At the PBE+SOC level, rhombohedral HfZrC₂ (R3̄m) shows a near-Fermi-level density of states (DOS, window half-width ≈ 0.2 eV) of 0.138 states/eV per atom.
According to PBEsol, cubic tricopper antimonide (Fm3̄m) has a near-Fermi-level density of states (DOS, window half-width ≈ 0.2 eV) of 0.329 states/eV per atom and a mean Fermi speed of 6.467 10⁵ m/s.
According to rVV10, trigonal Pt₂Cu (P3̄m1) has a near-Fermi-level density of states (DOS, window half-width ≈ 0.2 eV) of 1.055 states/eV per atom and a mean Fermi speed of 4.332 10⁵ m/s.
According to r²SCAN, NbAs (P63/mmc) has a near-Fermi-level density of states (DOS, window half-width ≈ 0.2 eV) of 0.494 states/eV per atom, a mean Fermi speed of 2.643 10⁵ m/s, a Voigt–Reuss–Hill shear modulus of 61.62 GPa, a VRH-averaged elastic modulus E of 163.4 GPa, a C11 of 202.8 GPa and a C12 of 109.6 GPa.
According to PBEsol, Ti2AlC MAX phase (P63/mmc) (+0.75% biaxial strain in the (0001) plane) has a near-Fermi-level density of states (DOS, window half-width ≈ 0.2 eV) of 0.337 states/eV per atom, a strain-induced change in total energy of 1.639 meV/atom and a ⟨σ_∥⟩ (tension positive) of 2.591 GPa.
At the PBEsol level, Pt2Ga3 (P-3m1) (+1.5% biaxial strain in the (0001) plane) shows a near-Fermi-level density of states (DOS, window half-width ≈ 0.2 eV) of 0.226 states/eV per atom, an isotropically averaged Drude plasma energy of 5.219 eV, an intraband plasma frequency ω_p (E ∥ ab) of 5.588 eV, an unscreened plasma frequency along c of 4.388 eV, a product of resistivity and electron mean free path, averaged over directions of 16.44 10⁻¹⁶ Ω m² and a resistivity–mean free path product in the basal plane of 14.94 10⁻¹⁶ Ω m².
According to PBE, Heusler LiPd₂Ge (Fm3̄m) (uniaxially strained by -1% along [001]) has a near-Fermi-level density of states (DOS, window half-width ≈ 0.2 eV) of 0.465 states/eV per atom, a mean Fermi speed of 6.918 10⁵ m/s, a strain-induced change in total energy of -0.025 meV/atom and a σ (uniaxial, tension positive) of -0.065 GPa.
At the PBE level, hexagonal osmium (P6₃/mmc) shows a near-Fermi-level density of states (DOS, window half-width ≈ 0.2 eV) of 0.578 states/eV per atom and a mean Fermi speed of 7.963 10⁵ m/s.
At the PBEsol level, cubic aluminum (Fm3̄m) shows a near-Fermi-level density of states (DOS, window half-width ≈ 0.2 eV) of 0.391 states/eV per atom, a mean Fermi speed of 14.93 10⁵ m/s, a Voigt–Reuss–Hill shear modulus of 34.78 GPa, a VRH-averaged elastic modulus E of 91.59 GPa, a C11 of 122.3 GPa and a C12 of 63.61 GPa. Experimentally, it has a shear modulus of 27.2 GPa (A1 (fcc), polycrystal), a Young's modulus of 68.9 GPa (fcc, 298 K), a C11 of 108 GPa (fcc) and a C12 of 60.7 GPa (300 K).
According to AM05, L21 NbRu₂Al has a near-Fermi-level density of states (DOS, window half-width ≈ 0.2 eV) of 0.081 states/eV per atom.
At the AM05 level, fcc Ca (Fm-3m) (+2% biaxial strain in the (111) plane, other dimensions held) shows a near-Fermi-level density of states (DOS, window half-width ≈ 0.2 eV) of 1.310 states/eV per atom, a mean Fermi speed of 3.854 10⁵ m/s, an isotropically averaged Drude plasma energy of 4.138 eV, an unscreened plasma frequency along c of 4.076 eV, a product of resistivity and electron mean free path, averaged over directions of 12.70 10⁻¹⁶ Ω m² and a resistivity–mean free path product in the basal plane of 12.82 10⁻¹⁶ Ω m².
According to PBE, cubic rubidium (Im3̄m) (under biaxial strain of +2.4% in the (111) plane, other dimensions fixed) has a near-Fermi-level density of states (DOS, window half-width ≈ 0.2 eV) of 0.899 states/eV per atom, a mean Fermi speed of 7.358 10⁵ m/s, an isotropically averaged Drude plasma energy of 3.739 eV, an intraband plasma frequency ω_p (E ∥ ab) of 3.739 eV, an unscreened plasma frequency along c of 3.738 eV and a product of resistivity and electron mean free path, averaged over directions of 25.69 10⁻¹⁶ Ω m². Experiment gives unstrained Rb (Im-3m) a plasma energy of 3.65 eV (from optical plasma edge, core polarisation neglected).
According to optB88-vdW, orthorhombic strontium monosilicide (Cmcm) has a near-Fermi-level density of states (DOS, window half-width ≈ 0.2 eV) of 0.347 states/eV per atom.
According to PBEsol, α-titanium (P6₃/mmc) has a near-Fermi-level density of states (DOS, window half-width ≈ 0.2 eV) of 1.064 states/eV per atom, a mean Fermi speed of 2.761 10⁵ m/s, an isotropically averaged Drude plasma energy of 3.945 eV, an intraband plasma frequency ω_p (E ∥ ab) of 3.912 eV, an unscreened plasma frequency along c of 4.008 eV and a product of resistivity and electron mean free path, averaged over directions of 11.36 10⁻¹⁶ Ω m². Measurements on Ti (P63/mmc) find a plasma energy of 2.52 eV (Drude fit by eye to infrared optical constants).
According to r2SCAN+SOC, tetragonal NbMoRhAl (P4mm) has a near-Fermi-level density of states (DOS, window half-width ≈ 0.2 eV) of 0.803 states/eV per atom and a mean Fermi speed of 2.854 10⁵ m/s.
At the r²SCAN level, NbIr (P4/mmm) shows a near-Fermi-level density of states (DOS, window half-width ≈ 0.2 eV) of 0.755 states/eV per atom, a mean Fermi speed of 6.568 10⁵ m/s, an isotropically averaged Drude plasma energy of 7.874 eV, an intraband plasma frequency ω_p (E ∥ ab) of 7.913 eV, an unscreened plasma frequency along c of 7.794 eV and a product of resistivity and electron mean free path, averaged over directions of 5.964 10⁻¹⁶ Ω m².
At the PBEsol level, α-Ta2C (P-3m1) (at 3 GPa) shows a near-Fermi-level density of states (DOS, window half-width ≈ 0.2 eV) of 0.230 states/eV per atom, a mean Fermi speed of 4.419 10⁵ m/s, an isotropically averaged Drude plasma energy of 3.625 eV, an intraband plasma frequency ω_p (E ∥ ab) of 3.500 eV, a product of resistivity and electron mean free path, averaged over directions of 22.45 10⁻¹⁶ Ω m² and a resistivity–mean free path product in the basal plane of 24.04 10⁻¹⁶ Ω m².
At the LDA level, hexagonal YAgSn (P6₃mc) shows a near-Fermi-level density of states (DOS, window half-width ≈ 0.2 eV) of 0.162 states/eV per atom.
At the r²SCAN level, B2 RhAl (Pm-3m) shows a near-Fermi-level density of states (DOS, window half-width ≈ 0.2 eV) of 0.237 states/eV per atom, a mean Fermi speed of 5.634 10⁵ m/s, an isotropically averaged Drude plasma energy of 4.960 eV and a product of resistivity and electron mean free path, averaged over directions of 17.46 10⁻¹⁶ Ω m².
According to PBE, D022 titanium trialuminide has a near-Fermi-level density of states (DOS, window half-width ≈ 0.2 eV) of 0.437 states/eV per atom and a mean Fermi speed of 4.602 10⁵ m/s.
At the LDA level, Ta2TiC3 (Immm) shows a near-Fermi-level density of states (DOS, window half-width ≈ 0.2 eV) of 0.297 states/eV per atom.
According to PBEsol+SOC, B2 ScRu ((001) plane strained biaxially by +1%) has a near-Fermi-level density of states (DOS, window half-width ≈ 0.2 eV) of 0.926 states/eV per atom and a mean Fermi speed of 5.091 10⁵ m/s.
At the PBE level, cubic Laves phase SrPd2 (Fd-3m) shows a near-Fermi-level density of states (DOS, window half-width ≈ 0.2 eV) of 0.461 states/eV per atom.
At the PBEsol level, tetragonal NiCu₂Ag (P4/mmm) shows a near-Fermi-level density of states (DOS, window half-width ≈ 0.2 eV) of 0.539 states/eV per atom, a Voigt–Reuss–Hill shear modulus of 53.84 GPa, a VRH-averaged elastic modulus E of 145.6 GPa, a C11 of 205.3 GPa, a C12 of 138.6 GPa and a C13 of 148.7 GPa.
According to r²SCAN, AlB2-type yttrium diboride (P6/mmm) (uniaxially strained by +1% along [112̄0]) has a near-Fermi-level density of states (DOS, window half-width ≈ 0.2 eV) of 0.283 states/eV per atom, a mean Fermi speed of 6.515 10⁵ m/s, an isotropically averaged Drude plasma energy of 5.142 eV, a product of resistivity and electron mean free path, averaged over directions of 12.46 10⁻¹⁶ Ω m², a strain-induced change in total energy of 1.323 meV/atom and a σ (uniaxial, tension positive) of 3.405 GPa.
At the r²SCAN level, tetragonal CuCd (P4/mmm) shows a near-Fermi-level density of states (DOS, window half-width ≈ 0.2 eV) of 0.248 states/eV per atom and a mean Fermi speed of 14.37 10⁵ m/s.
According to LDA, CsCl-type YAg has a near-Fermi-level density of states (DOS, window half-width ≈ 0.2 eV) of 0.662 states/eV per atom and a mean Fermi speed of 5.415 10⁵ m/s.
At the PBE level, CaF2-type cobalt disilicide shows a near-Fermi-level density of states (DOS, window half-width ≈ 0.2 eV) of 0.356 states/eV per atom and a mean Fermi speed of 7.212 10⁵ m/s.
According to PBEsol, alpha-nickel(II) sulfide (P6₃/mmc) (external pressure of 5 GPa) has a near-Fermi-level density of states (DOS, window half-width ≈ 0.2 eV) of 0.596 states/eV per atom, a mean Fermi speed of 3.719 10⁵ m/s, an isotropically averaged Drude plasma energy of 4.693 eV, an intraband plasma frequency ω_p (E ∥ ab) of 4.052 eV, an unscreened plasma frequency along c of 5.764 eV and a product of resistivity and electron mean free path, averaged over directions of 10.58 10⁻¹⁶ Ω m².
According to PW91, δ-Al₃Ni₂ (uniaxially strained by +2% along [0001]) has a near-Fermi-level density of states (DOS, window half-width ≈ 0.2 eV) of 0.272 states/eV per atom and a σ (uniaxial, tension positive) of 4.979 GPa.
According to optB88-vdW, AlB2-type scandium diboride ((101̄0) plane strained biaxially by +0.8%) has a near-Fermi-level density of states (DOS, window half-width ≈ 0.2 eV) of 0.308 states/eV per atom and a mean Fermi speed of 5.820 10⁵ m/s.
According to RPBE, epsilon-HfH2 (I4/mmm) (-0.8% biaxial strain in the (001) plane) has a near-Fermi-level density of states (DOS, window half-width ≈ 0.2 eV) of 0.213 states/eV per atom, a mean Fermi speed of 4.215 10⁵ m/s, a strain-induced change in total energy of 0.947 meV/atom and a ⟨σ_∥⟩ (tension positive) of -1.285 GPa.